Crystal  Space group  Case  Method  Remark  Result  experiment
orthorhombic MgSiN2  Pna21  +2.4% biaxial strain in the (010) plane  PBE+D3(BJ)  -  elastic strain energy 10.68 meV/atom; average in-plane stress (σxx + σyy)/2 (tensile > 0) 6.976 GPa  -
ordered Si₀.₅Sn₀.₅O₂  P-4m2  -  MS2  -  calculated lowest direct band-gap energy E_dir 2.105 eV  -
ScBiAl₂O₆  R3  +3% biaxial strain in the (0001) plane  SevenNet-l3i5 (machine-learned potential)  -  elastic strain energy 23.17 meV/atom; average in-plane stress (σxx + σyy)/2 (tensile > 0) 11.15 GPa  -
ordered Ge₀.₇₅Si₀.₂₅  P-4m2  -0.75% uniaxial strain along [100]  PET-OMat-S (machine-learned potential)  -  minimum optical phonon frequency ω_min at the Γ point (imaginary modes negative) 88.57 1/cm  -
C (carbon)  R-3m  -0.5% uniaxial strain along [11-20]  LDA  without LO-TO splitting  highest Γ-point phonon frequency 1656 1/cm  unstrained C (diamond, Fd-3m): highest zone-centre phonon = 1332 cm⁻¹ (single crystal, T2g, Raman)
Zr₂AlN MAX phase  -  +2.4% biaxial strain in the (0001) plane  PBEsol  -  cell parameter a 3.300 angstrom; lattice parameter c 14.08 angstrom; calculated density 5.587 g/cm³; avg. NN distance rNN 2.447 angstrom; shortest center-to-vertex distance in the Zr coordination polyhedron 2.271 angstrom; distance from Zr to its farthest first-shell neighbor 2.271 angstrom  -
Heusler MnNi₂Sb  Fm-3m  -  r²SCAN  -  cell volume per atom 13.7 Å³/atom  volume = 13.50 Å³/atom (diffraction)
MoNiCuAl  Pmmm  +0.5% biaxial strain in the (001) plane  PET-OMAD-S (machine-learned potential)  -  cell volume per atom 12.9 Å³/atom  -
NaAgClBr  R3m  -  PET-MAD-S 1.6 (machine-learned potential)  -  cell volume per atom 23.6 Å³/atom  -
CuPt  P4/mmm  -  CHGNet 0.3.0 (machine-learned potential)  -  cell volume per atom 13.9 Å³/atom  -
Ca2H3PO6  P-62m  +3.6% uniaxial strain along [0001], other dimensions held  PBE0@PBE  -  calculated electronic band gap 4.26 eV  -
NaCl-type stannous telluride  -  -  rev-vdW-DF2  -  cell volume per atom 32.3 Å³/atom  volume = 31.45 Å³/atom (diffraction)
ordered Ba₀.₅Sr₀.₅O  R-3m  -  GW (G0W0@PBE)  -  calculated electronic band gap 4.02 eV  -
ordered Zn₀.₅Hg₀.₅I₂  P-4m2  -2.4% uniaxial strain along [100]  LDA  -  elastic strain energy 2.285 meV/atom; uniaxial normal stress (compression negative) -0.876 GPa  -
ordered PtNiGe₀.₅Si₁.₅  Pm  +1.6% biaxial strain in the (001) plane, other dimensions held  PBEsol  -  avg. NN distance rNN 2.365 angstrom; shortest center-to-vertex distance in the Ni coordination polyhedron 2.304 angstrom; distance from Ni to its farthest first-shell neighbor 2.954 angstrom  -
CdGeO₃ (cadmium metagermanate)  R-3c  -  PBEsol  doubtful  low-frequency dielectric constant 50.4  -
ordered Ge₀.₅Sn₀.₅Pb₂C₂  Imm2  -  PBEsol  -  cell volume per atom 20.2 Å³/atom  -
CsKOs4O12  I-4m2  -  r²SCAN  -  calculated electronic band gap 0.00 eV  -
HfZrTiGeO₈  I-4  +3% biaxial strain in the (001) plane  PBE  -  strain perpendicular to the (001) plane -2.298 %  -
beta-trisilicon tetranitride  P6₃/m  at 2.5 GPa  PBEsol  -  cell parameter a 7.601 angstrom; lattice parameter c 2.902 angstrom; calculated density 3.208 g/cm³; avg. NN distance rNN 1.731 angstrom; shortest center-to-vertex distance in the N coordination polyhedron 1.728 angstrom; distance from N to its farthest first-shell neighbor 1.736 angstrom  Si3N4 (β (hP14), P63/m) at ambient pressure: a = 7.608, c = 2.911 Å; Si3N4 (β, P63/m) at ambient pressure: density = 3.1 g/cm³ (ceramic, hot-pressed)
Ti₃Mo₃Al₂C₄  P-3m1  -  r²SCAN  -  cell volume per atom 12.5 Å³/atom  -
CaCo₂As₂  I4/mmm  -  r²SCAN  -  cell volume per atom 16.2 Å³/atom  -
ordered WHfS₁.₅Te₂.₅  Pm  -  rev-vdW-DF2  -  ⟨d⟩ from the Hf site to its 6 NNs 2.767 angstrom  -
InGaAlP₃  Cm  -4.5% uniaxial strain along [010], other dimensions held  RPBE  -  calculated lowest direct band-gap energy E_dir 1.414 eV  -
ZnTiCO  R3m  +0.5% biaxial strain in the (10-10) plane  PET-OMat-S (machine-learned potential)  -  minimum optical phonon frequency ω_min at the Γ point (imaginary modes negative) 132.4 1/cm  -
TiCr2Ta3C6  P3  -  PBEsol  -  density of states within about 0.4 eV of the Fermi energy 0.498 states/eV per atom  -
Se (elemental selenium)  P3₁21  -  r2SCAN+D3(BJ)-ATM  doubtful: it relaxed to a cell whose proportions differ from the given one's by over 8%  K0 18 GPa  bulk modulus = 7.9 GPa (hexagonal, piston displacement)
TiTaVSi₆  P2  -  revTPSS  -  calculated electronic band gap 0.00 eV  -
ordered Hf₀.₅Ti₀.₅O₂  R-3m  -  TPSS  -  calculated electronic band gap 1.65 eV  Hf0.5Ti0.5O2 (orthorhombic, Pbcn): optical gap = 3.42 eV (film, as deposited, indirect allowed transition, XPS Hf:Ti 0.48:0.52, optical absorption)
V₃Mn₉O₁₆  C2  -  r²SCAN  -  net magnetic moment μ 0.10 Bohr magnetons per atom  -
ordered Ga₀.₅Al₀.₅As₀.₅Sb₀.₅  P3m1  -  PBEsol  -  K0 61 GPa  -
ordered AlP₀.₅As₀.₂₅Sb₀.₂₅  Cm  -  PBE  -  ⟨d⟩ from the Al site to its 4 NNs 2.487 angstrom  -